| crystal | space group | case | method | remark | calculated band-gap energy [eV] | measured |
|---|---|---|---|---|---|---|
| Ga3InS6 | R3 | - | r²SCANh | - | 1.50 | - |
| YPdP | #194 | - | MN12-SX | - | 0.00 | - |
| InGaAs<sub>2</sub> | #160 | constrained to the InGaP<sub>2</sub> lattice | DFT (LDA) | - | 0.23 | Ga0.5In0.5As (alloy, F-43m): band gap 0.72 eV (polycrystal, 300 K, direct, n = 5e16 to 2.5e18 cm-3, photoconductivity) |
| Ag<sub>3</sub>SnF<sub>7</sub> | #8 | - | PBE0 | - | 3.45 | - |
| Mg<sub>3</sub>HgO<sub>4</sub> | #25 | - | hybrid DFT (HSE06) | doubtful | 0.84 | - |
| rock-salt MgTe | - | at 0.5 gigapascals | QSGW | - | 1.66 | MgTe (F-43m) at ambient pressure: band gap 3.5 eV (quoted in the Experimental column of Table 1) |
| K<sub>2</sub>Sn<sub>2</sub>Se<sub>5</sub>S | #1 | - | hybrid DFT (HSE06) | - | 1.91 | - |
| Ca3LaFe4C4 | I4mm | - | hybrid DFT (HSE06) | - | 0.00 | - |
| Cu2SnTe3 | Imm2 | - | hybrid DFT (HSE06) | doubtful | 0.28 | - |
| LiO | P-6m2 | +4.5% shear strain between [0001] and [11-20] | EV93 | - | 2.36 | unstrained LiO (P63/mmc): optical gap 3.0 eV (powder, 295 K, UV/Vis diffuse reflectance) |
| Mg3La2Ag | Pmm2 | - | DFT (r2SCAN) | - | 0.00 | - |
| In<sub>2</sub>Al<sub>3</sub>As<sub>4</sub>Sb | #8 | constrained to the In<sub>2</sub>Al<sub>3</sub>P<sub>4</sub>Sb lattice | evGW0@r²SCAN | - | 1.75 | - |
| RhNi<sub>2</sub>Co<sub>3</sub> | #123 | - | DFT (LDA) | - | 0.00 | - |
| Cu3AgCl4 | I-42m | +1.6% biaxial strain in the (001) plane | evGW@r²SCAN | - | 2.22 | - |
| BaPdInAl<sub>2</sub> | #107 | - | r²SCAN+SOC | - | 0.00 | - |
| Ca<sub>2</sub>SnSeS<sub>2</sub> | #5 | - | hybrid DFT (HSE06) | - | 1.86 | - |